When MnCu$_{2}$SiS$_{4}$ in I$\bar{4}$2m, no. 121 is calculated with hybrid DFT (HSE06) (remark: doubtful: it includes the strain energy of another functional's geometry), the formation energy is -0.74 eV/atom.
We ran HSE12s on Ba2Cu2S3O in Fmmm and found that its computed band gap is 0.00 eV.
We ran SOGGA on a (010)-oriented surface of intermetallic PtNiCu$_{6}$ in C2/m, no. 12 (slab thickness = 9.1 Å) (remark: doubtful) and found that its density of states within about 0.2 eV of the Fermi level is 0.552 states/eV per atom.
When LiMnPt2Sn2 in P-4m2 is calculated with DFT (LDA), the net magnetic moment is 0.58 μB/atom.
We ran DFT (r2SCAN) on Ga$_\text{N}$ (q = 0) (next to 2 Al and 2 Ga) in gallium aluminum nitride (GaAl$_{2}$N$_{3}$) in I$\bar{4}$m2, no. 119 (54-atom supercell) and found that its mean outward shift of the defect site's first shell of neighbours is 0.290 Å and its largest shift of a host atom is 0.300 Å.
When YMn2Ge2 in Fmmm is calculated with DFT-PBEsol, the net magnetic moment is 0.79 μB/atom.
When Pb$_\text{V}$ (site 1 of 2) in vanadium chromium gallium oxide (V$_{2}$CrGaO$_{6}$) in R3, no. 146 (1-in-8 replacement) is calculated with hybrid DFT (HSE06), the computed gap between filled and empty levels is 0.937 eV, the net spin moment of the cell is 1 μB and the largest spin moment on one atom is 2.546 μB.
When S$_\text{P}$ (q = 0) in cobalt phosphosulphide in Pmn2$_{1}$, no. 31 (24-atom supercell) is calculated with mTASK, the net spin moment of the cell is 0.942 μB and the largest spin moment on one atom is 0.402 μB.
When a (110)-oriented surface of gold germanide (Au$_{8}$Ge) in I4/mmm, no. 139 (slab thickness = 6.2 Å) is calculated with DFT (LDA) (remark: doubtful), the density of states within about 0.2 eV of the Fermi level is 0.383 states/eV per atom.
When intermetallic VAu$_{7}$Cu$_{8}$ in Fmmm, no. 69 (closely spaced impurity pair) is calculated with DFT (r2SCAN), the shortest distance between the two V atoms is 2.056 Å.
We ran DFT (r2SCAN) on V$_\text{P}$ (q = 0) (next to 3 Ga and 1 In) in indium gallium phosphide (InGaP$_{2}$) in P3m1, no. 156 (36-atom cell, chemical potentials of the pure elements) (remark: doubtful) and found that its formation energy is 3.25 eV.
We ran DFT-PBEsol on ZrFeNi2Pd2 in Imm2 (remark: doubtful: the cell and its end members may not have kept one structure) and found that its energy of mixing from ZrFeNi4 and ZrFePd4 in the F-43m structure is 0.805 meV/atom.
When a (100)-oriented surface of intermetallic MoSn$_{5}$ in I4/mcm, no. 140 (slab thickness = 10.7 Å) is calculated with HSEsol (remark: doubtful: it includes the strain energy of another functional's geometry), the surface energy is 0.95 J/m2.
When Hf$_\text{Ti}$ in intermetallic TiV in P4/nmm, no. 129 (1-in-16 replacement) is calculated with DFT (r2SCAN), the lattice constant a is 3.072 Å, the lattice constant c is 6.526 Å, the mean distance from the doped site to its 13 nearest neighbours is 2.946 Å and the change in volume per atom is 0.963 %.
When Nb$_\text{Rh}$ in L10 RhV (1-in-16 replacement) is calculated with hybrid DFT (HSE06), the substitution energy is 0.49 eV.
We ran PBEsol+D3 on a (110)-oriented surface of Be$_{2}$SeTe in I$\bar{4}$2d, no. 122 (slab thickness = 5.7 Å) and found that its ionization energy is 5.72 eV.
When a (100)-oriented surface of barium nickel germanide (BaNiGe) in P4/nmm, no. 129 (slab thickness = 10.3 Å) is calculated with DFT (r2SCAN), the surface energy is 0.72 J/m2.
When BiSb$_{3}$Se$_{4}$Te$_{2}$ in Cm, no. 8 is calculated with r2SCAN+D3(BJ), the mean electron effective mass is 0.13 m_e.
We ran DFT-PBEsol on Y$_\text{Ca}$ in intermetallic CaPd$_{2}$Ga$_{3}$ in P6/mmm, no. 191 (1-in-6 replacement) and found that its substitution energy is -0.65 eV.
We ran HSEsol on a (101)-oriented surface of K$_{2}$SCl$_{4}$Br$_{2}$ in I4/m, no. 87 (slab thickness = 5.7 Å) and found that its ionization energy is 6.95 eV.
When Li$_\text{Cu}$ in chalcopyrite copper indium ditelluride (1-in-8 replacement) is calculated with HISS+SOC, the computed widest gap near the Fermi level is 1.317 eV and the computed gap between filled and empty levels is 1.317 eV. In the lab, undoped CuInTe2 (I-42d) shows a band gap of 0.95 eV.
We ran hybrid DFT (HSE06) on the (010) surface of Ca2Zn3Al in Cm (6.7 Å film) (remark: doubtful: it includes the strain energy of another functional's geometry) and found that its surface energy is 0.97 J/m2.
We ran HISS on V$_\text{S}$ (q = 0) (site 3 of 4) in tantalum titanium tin sulfide (TaTi$_{2}$SnS$_{8}$) in C2/m, no. 12 (24-atom supercell) and found that its density of states within about 0.4 eV of the Fermi level is 0.157 states/eV per atom.
When a neutral Ti-on-Si antisite (next to 2 Si, 4 Ta and 2 V) in TiTa2VSi8 in C2 (36-atom cell) is calculated with DFT (r2SCAN), the mean outward shift of the defect site's first shell of neighbours is 0.007 Å and the largest shift of a host atom is 0.285 Å.
We ran DFT-PBEsol on Au6Ag2Zn3 in C2/m and found that its density of states within about 0.4 eV of the Fermi level is 0.256 states/eV per atom.
When a (110)-oriented surface of intermetallic TiNbVIr in F$\bar{4}$3m, no. 216 (slab thickness = 13.1 Å) is calculated with HSE12s, the computed band gap is 0.00 eV.
When Al$_\text{Ge}$ in titanium cobalt germanide (TiCoGe) in Pnma, no. 62 (1-in-8 replacement) is calculated with DFT-PBEsol, the density of states within about 0.4 eV of the Fermi level is 0.752 states/eV per atom.
We ran DFT (r2SCAN) on barium gold oxide (Ba$_{5}$Au$_{2}$O$_{8}$) in I4/mmm, no. 139 and found that its volume is 17.5 Å³/atom.
We ran hybrid DFT (HSE06) on a (001)-oriented surface of Pb$_{3}$SeTe$_{2}$ in Immm, no. 71 (slab thickness = 20.1 Å) and found that its electron affinity is 4.24 eV.
When a (110)-cut slab of scandium copper selenide (ScCuSe$_{2}$) (around 11 Å in thickness, indices relative to the ordered structure's axes, outermost Se exchanged for Te) is calculated with DFT-PBEsol, the electron affinity is 4.35 eV.
When V$_\text{Se}$ (q = 0) (next to 3 Ca, 1 Mn and 2 Sn) in calcium manganese tin selenide (Ca$_{2}$MnSnSe$_{4}$) in P2/m, no. 10 (32-atom cell, chemical potentials of the pure elements) is calculated with r2SCAN+rVV10 (remark: doubtful: it includes the strain energy of another functional's geometry), the formation energy is 3.62 eV.
When Ba$_{4}$GeTeIBr in P2/m, no. 10 is calculated with DFT-PBEsol, the bulk modulus is 22 GPa.